According to DFT (PBEsol), NaNbSeS [P3m1, trigonal] (temperature: 300) has a largest eigenvalue of the κl tensor at room temperature (Peierls–Boltzmann equation, DFT-PBEsol) of 11.12 W/(m·K), a smallest principal value of the PBEsol lattice thermal conductivity tensor at room temperature of 2.98 W/(m·K), a PBEsol lattice thermal conductivity anisotropy κ_max/κ_min at room temperature of 3.7, a directionally averaged isotopically pure lattice thermal conductivity κ_lat at room temperature from the Boltzmann transport equation with the PBEsol functional of 8.56 W/(m·K), a PBEsol-BTE average phonon linewidth normalized by frequency at room temperature of 1.2 % and a MFP above which phonons contribute half of κL at room temperature from the Boltzmann transport equation with PBEsol of 29.2 nm. At the r2SCAN, of the electrons alone, at long wavelengths level, KTaF6 [P42/mcm] shows a birefringence of 0.007 and a refractive index of 1.426. According to r2SCAN, from the Fermi surface, Y3Ru2Te2 [R-3m, rhombohedral] has an average plasma frequency ωp of 2.76 eV. According to time-dependent LDA, VMoC2 [P63/mmc, hexagonal] has a position of the main maximum of −Im(1/ε) in TD-DFT of 26.9 eV. According to HSE06, on the structure from r2SCAN+rVV10, Na2BrCl5 [C2/m, monoclinic] has an ε∞ (HSE06) of 3.22. According to r2SCAN+rVV10, Li2TiS3 [Imm2, orthorhombic] has a density ρ of 2.67 g/cc, an energy above the convex hull of competing phases of 26 meV per atom and a cohesive energy Ec of 4.44 eV atom⁻¹. According to r2SCAN+rVV10, from the optical spectrum, Cs2TiNiH6 [P4/mmm, tetragonal] has an intraband plasma frequency of 3.14 eV. According to r2SCAN+rVV10, KW3O9 [P6/mmm, hexagonal] has a formation enthalpy of -2.4 eV atom⁻¹. At the HSE06 hybrid DFT level, AlBr3 [C2/m, monoclinic] shows a calculated minimum direct band gap of 4.89 eV. According to r2SCAN meta-GGA, ScPt [Cmcm] has a density ρ of 11.00 g/cc, a cohesive energy Ec of 6.17 eV atom⁻¹ and a Fermi-level density of states of 0.529 per eV per atom. At the r2SCAN meta-GGA level, chalcopyrite ZnGeAs2 [I-42d] shows a volume per atom of 23 Å^3/atom. As measured, it has a volume of 22.40 Å³/atom (diffraction). At the r2SCAN meta-GGA level, NaCa2 [I4/mmm, tetragonal] shows a formation enthalpy of 0.0 eV atom⁻¹.